First-principles data

According to rSCAN, cubic F6InNaRb2 (space group Fm-3m) has an atomic volume of 16.0 A^3/atom. At the PBEsol level, antiperovskite CCo3Zn shows an atomic volume of 10.1 A^3/atom. According to r2SCAN, hcp Ni (space group P63/mmc) (at 4.5 GPa) has an atomic volume of 10.4 A^3/atom. Experimentally, Ni (Fm-3m) at ambient pressure has a volume of 10.94 Å³/atom (293 K, diffraction). According to PET-OMat-S (machine-learned potential), cubic AuLiSnZn (space group F-43m) has an atomic volume of 18.2 A^3/atom. According to PBEsol, Nb2O5 (space group I4/mmm) (at 2 GPa) has an atomic volume of 18.5 A^3/atom. When Nb2O5 (C2/c) at ambient pressure is measured, the volume is 11.91 Å³/atom (diffraction). At the PBEsol level, tetragonal ordered Hf0.5Ti0.5N (space group P4/mmm) (under biaxial strain of +1.5% in the (001) plane) shows an atomic volume of 10.7 A^3/atom. According to PET-MAD-S 1.6 (machine-learned potential), monoclinic ordered WGe0.5Si1.5 (space group Cm) (uniaxial strain ε = +2% along [001]) has an atomic volume of 13.9 A^3/atom. At the PBEsol+D3(BJ) level, 4H-GeC (space group P63mc) shows an atomic volume of 11.8 A^3/atom. At the rev-vdW-DF2 level, cyclododecasulfur (sulfur) shows an atomic volume of 25.3 A^3/atom. In the lab, it shows a volume of 26.05 Å³/atom (diffraction). According to PBE, rhombohedral La2O6PbTi (space group R-3) (under biaxial strain of +1.2% in the (0001) plane) has an atomic volume of 15.7 A^3/atom. At the PET-MAD-S 1.6 (machine-learned potential) level, Sc3Ga2AlN6 (space group C2/m) shows an atomic volume of 10.2 A^3/atom. According to MACE-MPA-0 (machine-learned potential), Ag3Zn3CdSn (space group Pmm2) (+1.6% biaxial strain in the (100) plane) has an atomic volume of 19.4 A^3/atom. According to PBE+U, tetragonal CsF7Na2Ni2 (space group I4/mmm) has an atomic volume of 14.2 A^3/atom. According to WC, ferroelectric lithium niobate (space group R3c) has an atomic volume of 10.6 A^3/atom. As measured, it has a volume of 10.63 Å³/atom (293 K, diffraction). At the PET-MAD-S 1.6+D3(BJ) (machine-learned potential) level, HfZr3O8 (space group Pmm2) (+1.6% biaxial strain in the (100) plane) shows an atomic volume of 11.4 A^3/atom. According to AM05, monoclinic tungsten disulfide (space group P2_1/c) (uniaxial strain ε = -1% along [001]) has an atomic volume of 16.6 A^3/atom. In experiments on unstrained WS2 (R3m), the volume is 17.74 Å³/atom (diffraction).